Calculated properties

Compound; Symmetry; System; Theory; Result; experimental value
Sc4S7O; #8; -; HSE06 hybrid DFT; hole mass (harmonic mean over directions) 0.730 m_e; -
VSnSSe3; #8; -; HSE06+D3(BJ); formation energy -0.6 eV/atom; -
In2Ga2SeS2Te; Cm; -; rVV10; volume 28 Å³/atom; -
w-boron nitride; #186; uniaxial ε_[1-100] = +2.4%, ε⊥ = 0; DFT (PBEsol); "energy relative to the unstrained cell 9.484 meV/atom; uniaxial stress, positive in tension 21.30 GPa"; -
Ca3Mg; #194; -; DFT-LDA; "density of states within about 0.4 eV of the Fermi level 1.154 states/eV per atom; energy of mixing from Mg and Ca in the P63/mmc structure -28.84 meV/atom"; -
L21 MnNi2Al; -; -; PBEsol+DMFT; "largest lasting moment of a d shell in the paramagnet 3.452 μB; largest instantaneous moment of a d shell 3.622 μB"; -
Hf3TaBi2P2; P3m1; -; DFT (PBEsol); formation energy -0.7 eV/atom; -
HCl (hydrogen chloride); #186; -; HSE06 hybrid DFT; volume 26 Å³/atom; HCl (Cmc21): volume 19.77 Å³/atom (diffraction)